- ordered Sn$_{0.125}$Si$_{0.875}$ (P3m1), In substitutional on Si (site 1 of 7), site fraction 1/28: rSCAN electronic DOS in a window of about ±0.4 eV centered on the Fermi energy 0.108 states/eV per atom
- Nb1 O3 Pb1 (Pm$\bar{3}$m): r2SCAN meta-GGA electronic DOS in a window of about ±0.4 eV centered on the Fermi energy 0.402 states/eV per atom
- Ta (Im-3m), neutral O interstitial, 32-atom cell: optB86b-vdW electronic DOS in a window of about ±0.4 eV centered on the Fermi energy 1.142 states/eV per atom
- As1 In3 N1 P1 (P3m1), O substitutional on N, 25% O doping: r2SCAN meta-GGA electronic DOS in a window of about ±0.4 eV centered on the Fermi energy 0.094 states/eV per atom
- H3 Pb1 Zr1 (Cmcm): TPSS electronic DOS in a window of about ±0.4 eV centered on the Fermi energy 0.217 states/eV per atom
- TaAl3 (Cmmm): r2SCAN meta-GGA electronic DOS in a window of about ±0.4 eV centered on the Fermi energy 0.442 states/eV per atom
- Eu1 Se1 (Fm$\bar{3}$m): DFT (PBE) (remark: doubtful) electronic DOS in a window of about ±0.4 eV centered on the Fermi energy 0.212 states/eV per atom, electron spin polarization in an energy window around E$_{F}$ 82.62 %
- TiV3O8 (C2/m): DFT (PBE) electronic DOS in a window of about ±0.4 eV centered on the Fermi energy 0.479 states/eV per atom, electron spin polarization in an energy window around E$_{F}$ 89.90 %, highest spin magnetic moment among all atomic sites 0.983 Bohr magnetons
- fcc Ni: DFT (PBE) electronic DOS in a window of about ±0.4 eV centered on the Fermi energy 1.517 states/eV per atom, electron spin polarization in an energy window around E$_{F}$ -71.84 %, highest spin magnetic moment among all atomic sites 0.707 Bohr magnetons [observed: ordered moment 0.6 μB (for Ni, reduced to saturation at 0 K)]
- Ge4 Ti1 V1 (F222): r2SCAN meta-GGA electronic DOS in a window of about ±0.4 eV centered on the Fermi energy 0.414 states/eV per atom
- S3 Se3 Sn2 Ti1 (P3m1): rev-vdW-DF2 electronic DOS in a window of about ±0.4 eV centered on the Fermi energy 0.174 states/eV per atom
- C1 Si3 Ta4 (Pm$\bar{3}$m): DFT (PBE) electronic DOS in a window of about ±0.4 eV centered on the Fermi energy 0.528 states/eV per atom, polycrystalline shear modulus in the Voigt-Reuss-Hill approximation 89.43 GPa, polycrystalline Young's modulus (Hill) 230.6 GPa, frequency of the highest optical mode at Γ in the computed cell 429.6 1/cm, polycrystalline Poisson's ratio ν (Hill average) 0.289, longitudinal sound speed in the polycrystalline material 5.263 km/s
- Al2 Li1 Rh1 (Fm$\bar{3}$m), Ge substitutional on Al, site fraction 1/16: DFT (PBEsol) electronic DOS in a window of about ±0.4 eV centered on the Fermi energy 0.364 states/eV per atom
- Al3 N2 P1 (P3m1), Cd substitutional on Al (next to 1 N), 8.33% Cd doping: AM05 electronic DOS in a window of about ±0.4 eV centered on the Fermi energy 0.149 states/eV per atom
- ordered PtGe$_{0.5}$Si$_{0.5}$ (Pm): r2SCAN meta-GGA electronic DOS in a window of about ±0.4 eV centered on the Fermi energy 0.252 states/eV per atom
- Ca2 In1 Mg3 (R$\bar{3}$m), Au substitutional on Mg, site fraction 1/12: DFT (PBEsol) electronic DOS in a window of about ±0.4 eV centered on the Fermi energy 0.598 states/eV per atom